Simulation summary

Sc₄CS₂ in Cmmm
functional: r2SCAN meta-GGA
cell volume per atom: 18 Å3/atom

Li₈Pb₅ in I4/mmm
functional: DFT (PBEsol)
cell volume per atom: 20 Å3/atom

NbRh₆Si₄ in P6̄m2
functional: r2SCAN meta-GGA
cell volume per atom: 14 Å3/atom

Li₃IrB₂C₂ in R3̄m
functional: r2SCAN meta-GGA
cell volume per atom: 9 Å3/atom

Rb₂PtS₂ in Immm
functional: HSE06 hybrid DFT
cell volume per atom: 27 Å3/atom
observed: volume = 26.33 Å³/atom (diffraction)

K₂CuAlF₆ in Fm3̄m
functional: r2SCAN meta-GGA
cell volume per atom: 13 Å3/atom

KLuInF7 in Amm2
functional: r2SCAN meta-GGA
cell volume per atom: 16 Å3/atom

LiAgBr₂ in R3̄m
functional: r2SCAN+rVV10
cell volume per atom: 22 Å3/atom

LiWSbO₆ in Pbcn
functional: r2SCAN+rVV10
cell volume per atom: 11 Å3/atom

BaBeSi₃O₈ in P3
functional: r2SCAN meta-GGA
cell volume per atom: 14 Å3/atom

YAl₃C₃ in P6₃/mmc
functional: r2SCAN meta-GGA
cell volume per atom: 12 Å3/atom

KCoO₂ in P6₃/mmc
functional: r2SCAN+rVV10
cell volume per atom: 11 Å3/atom
observed: KCoO2 (P4/nmm): volume = 14.36 Å³/atom (diffraction)

TiTc₃ in P4/mmm
functional: r2SCAN meta-GGA
cell volume per atom: 15 Å3/atom

CsCo₂Se₂ in I4/mmm
functional: DFT (PBEsol)
cell volume per atom: 21 Å3/atom

mercurous tungstate in P2/c
functional: r2SCAN meta-GGA
cell volume per atom: 19 Å3/atom

Ti₃AlN in P6₃/mmc
functional: DFT (PBE)
cell volume per atom: 14 Å3/atom